Calculated properties

As measured, unstrained GaTe (monoclinic, C2/m) has a highest zone-centre phonon of 283.8 cm⁻¹ (angle-resolved polarized Raman). Within DFT-PBEsol, NaCl-type gallium telluride (-3% strain along [111], no Poisson relaxation) (remark: without LO-TO splitting) is found to have a highest phonon wavenumber at q = 0 (without LO–TO splitting) of 105 cm^-1.
Within vdW-DF-C09, HgPbS2 (Amm2) is found to have a formation enthalpy of -0.4 eV per atom.